First-principles data

compound & space group & case & theory & remark & result & experimental value \\
\hline
tetragonal PbO & - & +2.25% shear strain between [100] and [001] & HSE06 & - & calculated band gap 1.9 eV & unstrained PbO (tetragonal alpha-PbO, P4/nmm): band gap 1.9 eV (optical measurement) \\
Pd2Ni3In2 & C2/m & - & r2SCAN+SOC & - & density of states within about 0.2 eV of the Fermi level 0.676 states/eV per atom & - \\
PtGe$_{2}$SSe$_{2}$ & P3m1 & - & PET-MAD-S 1.6 (machine-learned potential) & - & lowest optical phonon at the zone centre (negative if imaginary) -139.8 cm⁻¹ & - \\
Nb2RuMo & P4/mmm & - & r²SCAN & doubtful: differences from other cells or methods may come from unequal k-meshes, smearings or other settings & shear modulus (Hill average) 98.99 GPa; Young's modulus (Hill average) 261.1 GPa; elastic constant C11 425.4 GPa; elastic constant C12 156.1 GPa; elastic constant C13 140.5 GPa; elastic constant C33 432.9 GPa & - \\
In$_{2}$KCsF$_{6}$ & R3 & +2.4% biaxial strain in the (10-10) plane, other dimensions held & LDA & doubtful & electron effective mass 0.69 m_e & - \\
Pb$_{6}$STe$_{5}$ & C2/m & -2% biaxial strain in the (010) plane & GFN1-xTB (tight binding) & - & energy relative to the unstrained cell 12.37 meV/atom; mean in-plane stress, positive in tension -3.480 GPa & - \\
ε-MoO$_{3}$ & - & - & M06 & - & onset of strong absorption (10 per μm) 5.195 eV; reflectance at 589 nm 15.39 %; refractive index at 589 nm 2.291; extinction coefficient at 589 nm 0.000; refractive index at 193 nm 3.221; extinction coefficient at 193 nm 1.383 & MoO3 (Pnma): refractive index 2.3 \\
Ti$_{2}$WTa$_{3}$C$_{6}$ & P-3m1 & - & r2SCAN+rVV10 & - & density of states within about 0.4 eV of the Fermi level 0.313 states/eV per atom & - \\
BaSrFeSbO6 & F-43m & - & mBEEF & - & formation energy -2.4 eV/atom & - \\
4H-SiC & - & started as P63mc & PBEsol+D3(BJ) & - & volume 10 Å³/atom & SiC (R3m): volume 10.35 Å³/atom (diffraction) \\
Ga$_{2}$CuIr$_{2}$CrTi$_{2}$ & P-4m2 & P-4m2 order with 100% unlike pairs & r²SCAN & - & lattice constant a 4.288 Å; lattice constant c 6.095 Å; density 10.89 g/cm³; mean distance to the nearest neighbour 2.620 Å & - \\
FeMn$_{3}$Nb$_{4}$ & Pmmm & -1.6% biaxial strain in the (010) plane & PBEsol+DMFT & - & largest lasting moment of a d shell in the paramagnet 0.754 μB; largest instantaneous moment of a d shell 1.833 μB; mass enhancement of the quasiparticles 1.616 & - \\